Simulation summary

Formula	Space group	Case	experimental value	Method	Remark	Result
YTaN2	R-3m	(10-10) surface, 4.6 Å film	-	DFT-PBEsol	-	density of electronic states g(E) within roughly 0.2 eV on either side of the Fermi level 0.383 states/eV per atom
Sb3AsS6	P21/m	sheet, 1 layer	-	HSEsol	-	E$_{vac}$ − E$_{VBM}$ 5.9 eV
HfCrSi	Pnma	(010) surface, 3.4 Å film	-	hybrid DFT (HSE06)	doubtful: it includes the strain energy of another functional's geometry	surface energy σ 2.4 J/m^2
tetragonal GaAl$_2$AsSb$_2$	I$\bar{4}$m2	Sn$_{\mathrm{Ga}}$, 1 of 5 replaced	-	hybrid DFT (HSE06)	-	theoretical maximum gap around the Fermi energy 0.908 eV; theoretical E$_{gap}$ (HOMO-LUMO) 0.000 eV
cubic CaYAgAl	F$\bar{4}$3m	V$_{\mathrm{Ag}}^{0}$, 32-atom simulation cell	-	DFT (r2SCAN)	-	density of electronic states g(E) within roughly 0.4 eV on either side of the Fermi level 0.557 states/eV per atom
orthorhombic MgY$_3$Ir$_2$RhZn$_2$	Amm2	-	-	DFT-PBEsol	-	theoretical band gap 0.0 eV
monoclinic Y$_2$OS$_2$	P2$_1$/c	-	-	GAM	doubtful: it includes the strain energy of another functional's geometry	heat of formation -2.2 eV/atom
luzonite Cu$_3$AsS$_4$	-	Bi$_{\mathrm{S}}$, 1 of 16 replaced	-	MACE-MPA-0 (machine-learned potential)	-	substitution energy 0.9 eV
rhombohedral Na$_3$SmBr$_6$ (11$\bar{2}$0)	R$\bar{3}$	3.7 Å thick film	-	DFT-PBEsol	-	E$_{vac}$ − E$_{VBM}$ 6.0 eV
cubic TiFeIrIn	F$\bar{4}$3m	-	-	DFT (r2SCAN)	-	lattice constant a 6.187 Å; density ρ 11.52 g cm⁻³; mean nearest-neighbour distance 2.679 Å; average distance between Ir and its 8 nearest neighbours 2.679 Å
trigonal Cd$_3$SSe$_2$	P3m1	Ga$_{\mathrm{Cd}}$ (site 3 of 6), 1 of 18 replaced	-	PET-OMat-S (machine-learned potential)	-	substitution energy 0.4 eV
GaAl4P2As3	Imm2	neutral Al vacancy (site 2 of 4), 30-atom cell	-	hybrid DFT (HSE06)	doubtful: the moment doesn't fit the electron count, so bands are partly filled on this k-mesh	theoretical maximum gap around the Fermi energy 1.057 eV; theoretical E$_{gap}$ (HOMO-LUMO) 0.000 eV; total spin moment per cell 2 Bohr magnetons; largest atomic spin magnetic moment 0.305 Bohr magnetons
NaLiTe	P-62m	I substituting for Te (next to 6 Li and 3 Na), 1 in 9	-	DD-RSH-CAM	doubtful	total spin moment per cell 1 Bohr magnetons
tetragonal Ni$_5$Cu (101)	P4/mmm	7.2 Å thick film	-	DFT-PBEsol	-	WF 4.7 eV
monoclinic TaPtSi	P2$_1$/m	-	TaPtSi (Pnma): Debye temperature = 318 K (polycrystal, calorimetric, low-temperature specific heat)	hybrid DFT (HSE06)	-	Θ$_D$ (elastic) 347.3 K
monoclinic BaSr$_4$Ca$_8$ (100)	C2/m	6.3 Å thick film	-	hybrid DFT (HSE06)	doubtful: it includes the strain energy of another functional's geometry	surface energy σ 0.5 J/m^2
monoclinic CdAl$_4$As$_4$Se	Cm	-	-	hybrid DFT (HSE06)	-	reciprocal of the direction-averaged inverse hole effective mass 0.312 mₑ; median optical transition energy 5.153 eV
TiSn2TaS8	-	neutral S vacancy (next to 2 Sn and 1 Ti) in a sheet, 36-atom cell	-	TASK	-	WF 5.6 eV
UOs2Si2	Fmmm	-	-	DFT-PBEsol	-	density of electronic states g(E) within roughly 0.4 eV on either side of the Fermi level 1.208 states/eV per atom; largest atomic spin magnetic moment 1.395 Bohr magnetons
tetragonal LaY$_3$Pd$_{12}$	P4/mmm	Pd$_{\mathrm{i}}^{0}$, 32-atom simulation cell	-	DFT (r2SCAN)	-	density of electronic states g(E) within roughly 0.4 eV on either side of the Fermi level 0.374 states/eV per atom
tetragonal Y$_3$Ru$_2$Ni (101)	P4/mmm	9.6 Å thick film	-	DFT-PBEsol	-	WF 3.2 eV
monoclinic Y$_3$Pd$_8$Au	Cm	Ag$_{\mathrm{Pd}}$ (site 4 of 4), 1 of 24 replaced	-	WC	doubtful: the cells may differ in a second way, such as a distortion that only some of them made, so their differences needn't come from the stated change	density of electronic states g(E) within roughly 0.4 eV on either side of the Fermi level 0.463 states/eV per atom
monoclinic BaV$_2$O$_6$ (010)	P2$_1$/c	5.3 Å thick film	-	DFT-PBEsol	-	E$_{vac}$ − E$_{CBM}$ 3.7 eV
Ag2AlGaSSe3	P1	-	-	DFT (LDA)	-	reciprocal of the direction-averaged inverse hole effective mass 0.275 mₑ; enthalpy of mixing ΔH$_{mix}$ from the C2 end members Ag$_2$Al$_2$SSe$_3$ and Ag$_2$Ga$_2$SSe$_3$ 1.298 meV/atom
tetragonal BeZnSn$_2$As$_4$ (100)	I$\bar{4}$2m	8.7 Å thick film	-	DFT (LDA)	-	theoretical band gap 0.0 eV
CrNi5	P-62m	(10-10) surface, 11.0 Å film	-	MEAM (force field)	-	surface energy σ 2.0 J/m^2
hexagonal Ca$_2$NCl (11$\bar{2}$0)	P6$_3$/mmc	5.4 Å thick film	-	r²SCAN+D3(BJ)	doubtful: it includes the strain energy of another functional's geometry	surface energy σ 1.2 J/m^2
trigonal BaSr$_2$V$_3$O$_9$	P$\bar{3}$m1	-	-	r²SCAN+D3(BJ)	doubtful: the cells may be in different spin or electronic states, so their differences needn't come from the stated change	density of electronic states g(E) within roughly 0.4 eV on either side of the Fermi level 0.359 states/eV per atom
trigonal CeAl$_2$Ge$_2$	P$\bar{3}$m1	-	-	hybrid DFT (HSE06)	-	magnetic moment 0.3 μB per atom
α-GeS	-	two-dimensional crystal, 2-layer slab	bulk GeS (Pnma): smallest direct gap = 1.6 eV (single crystal, room-temperature absorption)	PBE0@PBE	-	theoretical lowest direct bandgap 2.696 eV
monoclinic Cs$_4$Fe$_2$O$_5$	C2/c	Zn$_{\mathrm{Fe}}$, 1 of 8 replaced	-	HISS	not the ground state; doubtful	theoretical maximum gap around the Fermi energy 2.168 eV
BaPdCuSb2	P4/nmm	neutral C interstitial, 30-atom cell, from the pure elements	-	SevenNet-l3i5 (machine-learned potential)	-	defect formation energy 2.7 eV